Calculated properties

PBEsol gives Y₅Ni₂Bi (I4/mcm, no. 140) (biaxially strained by +2.4% in the (001) plane, cell otherwise fixed) a calculated band gap of 0.00 eV.

MACE-MPA-0 (machine-learned potential) gives Ge₂SiN₄ (Pm, no. 6) (+3.6% shear, axes [001] and [010]) an energy relative to the unstrained cell of 3.285 meV/atom and a shear stress of 2.469 GPa.

PET-OMat-S (machine-learned potential) predicts that Ga₂Al₃SbAs₄ (I4̄m2, no. 119) has an elastic constant C44 of 45.62 GPa.

r2SCAN+D3(BJ)-ATM gives YGa₃O₆ (R3, no. 146) (biaxial ε∥ = -2%, (0001) plane) an energy relative to the unstrained cell of 11.63 meV/atom and a mean in-plane stress, positive in tension of -9.017 GPa.

SevenNet-l3i5 (machine-learned potential) gives CrMoN2 (Cm) a volume of 9.3 Å³/atom.

GW (G0W0 from PBEsol) predicts that GaBO₂S (Ima2, no. 46) (+3.6% shear, axes [010] and [001]) has a calculated band gap of 3.27 eV.

PBE+D3(BJ) predicts that InAl₃N₄ (Cm, no. 8) (+1% [001] uniaxial strain) has a calculated smallest direct gap of 2.226 eV.

rev-vdW-DF2 predicts that Hf₂WS₃Te₃ (Cm, no. 8) has a density of 7.923 g/cm³, a mean distance to the nearest neighbour of 2.595 Å, a lattice constant a of 18.69 Å, a lattice constant b of 3.588 Å, a lattice constant c of 6.374 Å and a β of the conventional cell of 90.34 °.

PBE+D3(BJ) predicts that InNbP2Br2 (P2/m) (remark: doubtful) has a density of states within about 0.2 eV of the Fermi level of 0.494 states/eV per atom.

PET-MAD-S 1.6 (machine-learned potential) gives Cd₂SSe (R3̄m, no. 166) a volume of 21.5 Å³/atom.

PET-OMat-S (machine-learned potential) gives RhCuAl₄ (P4/mmm, no. 123) a formation energy of -0.36 eV/atom.

rev-vdW-DF2 predicts that Cu has a density of states within about 0.2 eV of the Fermi level of 0.304 states/eV per atom, a mean Fermi velocity of 10.88 10⁵ m/s, a shear modulus (Hill average) of 52.09 GPa, a Young's modulus (Hill average) of 139.9 GPa, an elastic constant C11 of 185.9 GPa and an elastic constant C12 of 129.9 GPa. Experiment gives it a shear modulus of 48.3 GPa (293 K, 99.9% purity), a Young's modulus of 125 GPa (annealed), a C11 of 176.2 GPa (single crystal, extrapolated to 0 K) and a C12 of 121.4 GPa (single crystal, 300 K).